First-principles data

AlSnSb [P-3m1] by r2SCAN meta-GGA -> enthalpy of formation -0.05 eV per atom
Na3CrCl6 [P-31c] by r²SCAN+rVV10 -> magnetization M 0.30 μB/atom
Hf2TiPd2Ni2Bi4 [Pm], under 8 GPa pressure by GGA-PBEsol -> theoretical band gap 0.00 eV
NiAs-type BaO [P63/mmc], -2% biaxial strain in the (10-10) plane by GGA-PBEsol -> volume per atom 19.8 A^3/atom
Ta5Mn4Ir [P4/mmm], +2.4% uniaxial strain along [110], other dimensions held by r2SCAN meta-GGA -> avg. NN distance rNN 2.639 Å, minimum first-shell coordination distance d_min of Ir 2.783 Å, longest Ir–X distance (X = first-shell neighbor) 3.250 Å
GaAlBP3 [Imm2], with the lattice vectors of InAlBP3 by BLYP -> orientationally averaged effective hole mass (harmonic average) 0.274 m₀
SnSiC4As8 [P-43m] by r2SCAN meta-GGA -> volume per atom 77.2 A^3/atom
V3Co2 [C2/c] by MACE-MPA-0 (machine-learned potential) (remark: without LO-TO splitting) -> top zone-centre optical mode 194 1/cm
MgZrPt [P-62m] by DFT-LDA -> theoretical band gap 0.00 eV
PtPd3Ni4 [I4/mmm], biaxial ε∥ = +1.5%, (001) plane by PBEsol+DMFT -> theoretical band gap 0.00 eV
CoPt4Zn [P4/mmm] by rVV10 -> volume per atom 15.0 A^3/atom
AuPd2CoSn2 [P3m1] by GGA-PBEsol -> DOS within ~0.2 eV of EF 0.594 states/eV per atom, Hill-averaged shear modulus GH 29.84 GPa, VRH Young's modulus 84.23 GPa, C11 226.8 GPa, C12 150.9 GPa, C13 118.9 GPa
Mo6Pt7 [R-3m] by PET-OMat-S (machine-learned potential) (remark: without LO-TO splitting) -> top zone-centre optical mode 285 1/cm
Ti4CoAg3 [P4/mmm] by r2SCAN meta-GGA -> theoretical band gap 0.00 eV
Zr4WGe3 [I4/mcm] by r2SCAN meta-GGA -> enthalpy of formation -0.72 eV per atom
PbHg4S3Se2 [I4mm] by DFT-LDA -> DOS within ~0.2 eV of EF 0.405 states/eV per atom
C4H6N2S3 [P2_1/c] by r²SCAN+D3(BJ) (remark: doubtful: the cell isn't fully relaxed) -> volume per atom 12.1 A^3/atom [experiment: volume 12.83 Å³/atom (295 K, diffraction)]
VWO4 [Pmn2_1] by GGA-PBEsol -> vL (polycrystal) 4.873 km s⁻¹, transverse wave speed cT in a polycrystalline solid 2.719 km s⁻¹, Debye temperature (elastic) 403.3 K
α-Hg2MoO4 by HSE06 hybrid DFT -> theoretical band gap 2.59 eV
TiAgAl3 [P3m1], under 20 GPa pressure by OFR2 -> volume per atom 15.3 A^3/atom
rock-salt MgS by GGA-PBEsol -> theoretical band gap 2.74 eV
SiO2 [P1], uniaxially strained by +2% along [100], zero transverse strain by r2SCAN meta-GGA -> theoretical direct band gap 6.452 eV [experiment: unstrained SiO2 (P42/mnm): optical gap 8.75 eV (single crystal, 290 K, optical absorption threshold)]
CrCo [Pnma] by r2SCAN meta-GGA -> mass density 8.738 g/cm³, avg. NN distance rNN 2.413 Å, lattice parameter along the a axis 4.295 Å, unit cell dimension b 3.956 Å, length of lattice vector c 4.963 Å, shortest Co nearest-neighbor distance 2.413 Å
ZrAuSb [Pnma] by MS-PBEl -> enthalpy of formation -0.55 eV per atom